| compound | symmetry | case | experiment | theory | remark | result |
|---|---|---|---|---|---|---|
| SnVPt2Se8 | P2/m | - | - | PBEsol | - | density of states within about 0.4 eV of the Fermi energy 0.360 states/eV per atom; spin polarisation in the vicinity of the Fermi level 46.98 %; largest on-site spin moment 1.767 μ_B |
| Sc2FeGe4Sn2 | I4/mmm | - | - | r2SCAN | - | lowest zone-center optical phonon frequency (negative if imaginary) 35.82 cm^-1 |
| ZrTeS4 | P2/m | - | - | MS0 | doubtful: it includes the strain energy of another functional's geometry | E_f -0.80 eV atom⁻¹ |
| L12 Fe3Ga | - | [110] axis strained uniaxially by -1% | unstrained Fe3Ga (Fm-3m): ordered moment 2.5 μB (for Fe) | LDA | - | density of states within about 0.2 eV of the Fermi energy 0.659 states/eV per atom; mean carrier speed at the Fermi energy 2.480 10⁵ m/s; spin polarisation in the vicinity of the Fermi level -0.25 %; largest on-site spin moment 2.287 μ_B |